Simulation summary

| crystal | symmetry | system | theory | remark | result | measured |
|---|---|---|---|---|---|---|
| MgCd2Se2S | P21 | - | r2SCAN | - | hole mass (harmonic mean over directions) 0.449 m_e; energy of mixing from Cd3Se2S and Mg3Se2S in the Cmc21 structure 4.217 meV/atom | - |
| Sc6In2CN | No. 225 | - | r2SCAN | - | bulk modulus 109 GPa | - |
| WSi2 | Immm | neutral C interstitial, under -0.5% of biaxial strain in the (100) plane, 27-atom cell | PBE | - | density of states within about 0.4 eV of the Fermi level 0.163 states/eV per atom | - |
| (010) PbGeO4 surface | No. 65 | film 13.7 angstroms in thickness | revPBE+D3(BJ) | - | ionization energy 7.25 eV | - |
| β1-PdZn | - | neutral H interstitial (H_i), zinc-rich, 32 atoms/cell | SCAN | doubtful: it includes the strain energy of another functional's geometry | formation energy 0.87 eV | - |
| NbSiC2 | No. 186 | - | LDA | - | density of states within about 0.2 eV of the Fermi level 0.418 states/eV per atom | - |
| ZnCd3Te4 | No. 215 | - | LDA | - | lattice constant a 6.304 Å | - |
| Pt4SeS5Te2 | - | sheet | LDA | doubtful: it includes the strain energy of another functional's geometry | energy of mixing from Pt2Se3Te and Pt2S3Te as such sheets 8.813 meV/atom | - |
| (11-20) MgZn3S2Se2 surface | No. 156 | film 4.0 angstroms in thickness | PW91 | - | ionization energy 6.22 eV | - |
| (010) W3Ge2Si4 surface | No. 12 | film 9.2 angstroms in thickness | RPBE | - | density of states within about 0.2 eV of the Fermi level 0.575 states/eV per atom | - |
| Mo2S3Se | No. 31 | P substitutional on S (P_S) (site 3 of 3), 8.33% P-doped | PBE+D3(BJ) | - | computed widest gap near the Fermi level 0.441 eV; computed gap between filled and empty levels 0.000 eV | Mo2S3Se (alloy, P63/mmc): optical gap 1.79 eV (1 layer, photoluminescence) |
| gadolinium oxyselenide (Gd2O2Se) | No. 164 | (11-20) surface, film 7.7 angstroms in thickness | PBEsol | - | largest spin moment on one atom 6.777 μB | - |